Simulation summary

With r2SCAN shifted to the HSE06 gap with spin–orbit coupling, we obtain for half-Heusler ScNiBi (F-43m) a refractive index at long wavelengths of 4.33, an electronic permittivity of 18.8, a refractive index at 589 nm of 4.77, an onset of direct absorption at 1 per μm of 1.03 eV, a computed onset above band gap of 0.82 eV and an onset of direct absorption at 10 per μm of 1.29 eV. With r2SCAN+U shifted to the HSE06 gap, we obtain for Cs4U3Si4O17 (Cm) a refractive index at long wavelengths of 1.76, an electronic permittivity of 3.08, a refractive index at 589 nm of 1.80, a birefringence at long wavelengths of 0.122, a birefringence at 589 nm of 0.182 and an onset of direct absorption at 1 per μm of 2.65 eV. Calculations on monoclinic Ca3Ag2Si4O14 (C2/c) with r2SCAN shifted to the HSE06 gap yield a refractive index at long wavelengths of 1.92, an electronic permittivity of 3.68, a refractive index at 589 nm of 2.02, a birefringence at long wavelengths of 0.118, a birefringence at 589 nm of 0.157 and an onset of direct absorption at 1 per μm of 2.68 eV. Calculations on rhombohedral Bi2Sb2Te3Se3 (R3m) with r2SCAN+rVV10 shifted to the HSE06 gap yield a refractive index at long wavelengths of 4.87, an electronic permittivity of 23.7, a refractive index at 589 nm of 5.98, a birefringence at long wavelengths of 0.387, a birefringence at 589 nm of 0.311 and an onset of direct absorption at 1 per μm of 0.74 eV. Calculations on monoclinic CdAsSe2Cl (C2/m) with r2SCAN+rVV10 shifted to the HSE06 gap yield a refractive index at long wavelengths of 3.03, an electronic permittivity of 9.20, a refractive index at 589 nm of 3.69, a birefringence at long wavelengths of 0.805, a birefringence at 589 nm of 1.468 and an onset of direct absorption at 1 per μm of 2.02 eV. Calculations on monoclinic Ba2Pu3O8 (C2/m) with r2SCAN shifted to the HSE06 gap yield a refractive index at long wavelengths of 2.02, an electronic permittivity of 4.06, a refractive index at 589 nm of 2.13, a birefringence at long wavelengths of 0.261, a birefringence at 589 nm of 0.368 and an onset of direct absorption at 1 per μm of 2.66 eV. Calculations on tetragonal ordered BeTe0.5Se0.5 (P-4m2) with r2SCAN shifted to the HSE06 gap yield a refractive index at long wavelengths of 2.50, an electronic permittivity of 6.24, a refractive index at 589 nm of 2.61, a birefringence at long wavelengths of 0.007, a birefringence at 589 nm of 0.011 and an onset of direct absorption at 1 per μm of 3.71 eV. Calculations on monoclinic Tl2PuO2Cl4 (C2/m) with r2SCAN+rVV10 shifted to the HSE06 gap yield a refractive index at long wavelengths of 2.06, an electronic permittivity of 4.23, a refractive index at 589 nm of 2.21, a birefringence at long wavelengths of 0.025, a birefringence at 589 nm of 0.146 and an onset of direct absorption at 1 per μm of 2.23 eV. With r2SCAN+U+rVV10 shifted to the HSE06 gap, we obtain for orthorhombic Cr2O5 (Cmcm) a refractive index at long wavelengths of 2.16, an electronic permittivity of 4.65, a refractive index at 589 nm of 2.27, a birefringence at long wavelengths of 0.099, a birefringence at 589 nm of 0.079 and a Abbe number of 12. Calculations on Sr2YNbO6 (Pn-3) with r2SCAN shifted to the HSE06 gap yield a refractive index at long wavelengths of 2.00, an electronic permittivity of 4.01, a refractive index at 589 nm of 2.05, a Abbe number of 31, an onset of direct absorption at 1 per μm of 5.00 eV and a computed onset above band gap of 0.24 eV. Calculations on RbNaMnCl4 (P21/m) with r2SCAN+U+rVV10 shifted to the HSE06 gap yield a refractive index at long wavelengths of 1.63, an electronic permittivity of 2.65, a refractive index at 589 nm of 1.65, a birefringence at long wavelengths of 0.021, a birefringence at 589 nm of 0.022 and a Abbe number of 43. Calculations on tetragonal CsRbFeF6 (I-4m2) with r2SCAN+U shifted to the HSE06 gap yield a refractive index at long wavelengths of 1.57, an electronic permittivity of 2.45, a refractive index at 589 nm of 1.63, a birefringence at long wavelengths of 0.062, a birefringence at 589 nm of 0.069 and an onset of direct absorption at 1 per μm of 2.26 eV. With r2SCAN+U shifted to the HSE06 gap, we obtain for orthorhombic CsTiVF6 (Imma) a refractive index at long wavelengths of 1.58, an electronic permittivity of 2.51, a refractive index at 589 nm of 1.80, a birefringence at long wavelengths of 0.056, a birefringence at 589 nm of 0.246 and an onset of direct absorption at 1 per μm of 1.97 eV. Calculations on triclinic CoTcO4Cl (P-1) with r2SCAN+U+rVV10 shifted to the HSE06 gap yield a refractive index at long wavelengths of 2.20, an electronic permittivity of 4.84, a refractive index at 589 nm of 2.34, a birefringence at long wavelengths of 0.059, a birefringence at 589 nm of 0.087 and an onset of direct absorption at 1 per μm of 2.66 eV. Calculations on monoclinic CaWBO5 (C2/c) with r2SCAN+U shifted to the HSE06 gap yield a refractive index at long wavelengths of 2.22, an electronic permittivity of 4.93, a birefringence at long wavelengths of 0.241, a birefringence at 589 nm of 0.145, an onset of direct absorption at 1 per μm of 1.60 eV and a computed onset above band gap of 0.35 eV. With r2SCAN+U shifted to the HSE06 gap, we obtain for hexagonal SrMnO3 (P6_3/mmc) a refractive index at long wavelengths of 2.28, an electronic permittivity of 5.22, a refractive index at 589 nm of 2.40, a birefringence at long wavelengths of 0.130, a birefringence at 589 nm of 0.158 and a Abbe number of 14. Experimentally, SrMnO3 (cubic perovskite, Pm-3m) has an electronic permittivity of 7.6 (ceramic, 300 K, infrared reflectivity above the phonon frequencies). With r2SCAN shifted to the HSE06 gap, we obtain for monoclinic RaSr5O6 (C2/m) a refractive index at long wavelengths of 1.86, an electronic permittivity of 3.44, a refractive index at 589 nm of 1.89, a birefringence at long wavelengths of 0.002, a birefringence at 589 nm of 0.002 and a Abbe number of 35. Calculations on triclinic C7H9ClN4O4S (P-1) with r2SCAN+rVV10 shifted to the HSE06 gap yield a refractive index at long wavelengths of 1.91, an electronic permittivity of 3.65, a refractive index at 589 nm of 2.06, a birefringence at long wavelengths of 0.680, a birefringence at 589 nm of 0.971 and an onset of direct absorption at 1 per μm of 2.85 eV. With r2SCAN shifted to the HSE06 gap, we obtain for tetragonal TlBO2 (P4_1) a refractive index at long wavelengths of 1.97, an electronic permittivity of 3.87, a refractive index at 589 nm of 2.04, a birefringence at long wavelengths of 0.065, a birefringence at 589 nm of 0.084 and a Abbe number of 18. Calculations on triclinic Ca3Fe7Si6O24 (P1) with r2SCAN+U shifted to the HSE06 gap yield a refractive index at long wavelengths of 1.92, an electronic permittivity of 3.67, a refractive index at 589 nm of 1.97, a birefringence at long wavelengths of 0.003, a birefringence at 589 nm of 0.007 and an onset of direct absorption at 1 per μm of 2.53 eV. Calculations on normal spinel Mg2SnO4 (Fd-3m) with r2SCAN shifted to the HSE06 gap yield a refractive index at long wavelengths of 1.83, an electronic permittivity of 3.34, a refractive index at 589 nm of 1.87, a Abbe number of 27, an onset of direct absorption at 1 per μm of 3.78 eV and a computed onset above band gap of 0.00 eV. With r2SCAN shifted to the HSE06 gap, we obtain for NaSeO2Cl (P21/m) a refractive index at long wavelengths of 1.96, an electronic permittivity of 3.83, a refractive index at 589 nm of 2.03, a birefringence at long wavelengths of 0.353, a birefringence at 589 nm of 0.428 and a Abbe number of 17. Calculations on monoclinic C6H2Br2ClF (P2_1/c) with r2SCAN+rVV10 shifted to the HSE06 gap yield a refractive index at long wavelengths of 1.85, an electronic permittivity of 3.44, a refractive index at 589 nm of 1.90, a birefringence at long wavelengths of 0.359, a birefringence at 589 nm of 0.399 and a Abbe number of 24. Calculations on CsScSe4 (P4/nbm) with r2SCAN+rVV10 shifted to the HSE06 gap yield a refractive index at long wavelengths of 2.75, an electronic permittivity of 7.58, a refractive index at 589 nm of 3.21, a birefringence at long wavelengths of 0.623, a birefringence at 589 nm of 1.000 and an onset of direct absorption at 1 per μm of 2.26 eV. Calculations on orthorhombic NaLaZr2O6 (Imm2) with r2SCAN shifted to the HSE06 gap yield a refractive index at long wavelengths of 2.02, an electronic permittivity of 4.07, a refractive index at 589 nm of 2.06, a birefringence at long wavelengths of 0.024, a birefringence at 589 nm of 0.025 and a Abbe number of 35. Calculations on triclinic C22H18CdN8O8 (P-1) with r2SCAN+rVV10 shifted to the HSE06 gap yield a refractive index at long wavelengths of 1.83, an electronic permittivity of 3.34, a refractive index at 589 nm of 1.89, a birefringence at long wavelengths of 0.392, a birefringence at 589 nm of 0.462 and a Abbe number of 18. Calculations on δ-K3AlF6 with r2SCAN shifted to the HSE06 gap yield a refractive index at long wavelengths of 1.38, an electronic permittivity of 1.90, a refractive index at 589 nm of 1.38, a Abbe number of 120, an onset of direct absorption at 1 per μm of 9.21 eV and a computed onset above band gap of 0.50 eV. Experimentally, K3AlF6 (I41/a) has a refractive index of 1.377 (at 589 nm). Calculations on monoclinic NaMoO3F (P2_1/m) with r2SCAN shifted to the HSE06 gap yield a refractive index at long wavelengths of 1.91, an electronic permittivity of 3.66, a refractive index at 589 nm of 1.96, a birefringence at long wavelengths of 0.169, a birefringence at 589 nm of 0.187 and a Abbe number of 25. Calculations on C18H32CdN6O8 (C2) with r2SCAN+rVV10 shifted to the HSE06 gap yield a refractive index at long wavelengths of 1.57, an electronic permittivity of 2.48, a refractive index at 589 nm of 1.59, a birefringence at long wavelengths of 0.051, a birefringence at 589 nm of 0.052 and a Abbe number of 54. Calculations on hexagonal Na3Ba3Bi2As (P-62m) with r2SCAN+rVV10 shifted to the HSE06 gap yield a refractive index at long wavelengths of 3.03, an electronic permittivity of 9.20, a refractive index at 589 nm of 3.80, a birefringence at long wavelengths of 0.034, a birefringence at 589 nm of 0.504 and an onset of direct absorption at 1 per μm of 1.25 eV. Calculations on tetragonal NaPb2AcS4 (I4/mmm) with r2SCAN+rVV10 shifted to the HSE06 gap yield a refractive index at long wavelengths of 2.99, an electronic permittivity of 8.92, a refractive index at 589 nm of 3.59, a birefringence at long wavelengths of 0.031, a birefringence at 589 nm of 0.003 and an onset of direct absorption at 1 per μm of 1.50 eV. Calculations on Ag2SbO4 (P4122) with r2SCAN shifted to the HSE06 gap yield a refractive index at long wavelengths of 2.50, an electronic permittivity of 6.25, a refractive index at 589 nm of 2.98, a birefringence at long wavelengths of 0.339, a birefringence at 589 nm of 2.019 and an onset of direct absorption at 1 per μm of 1.36 eV.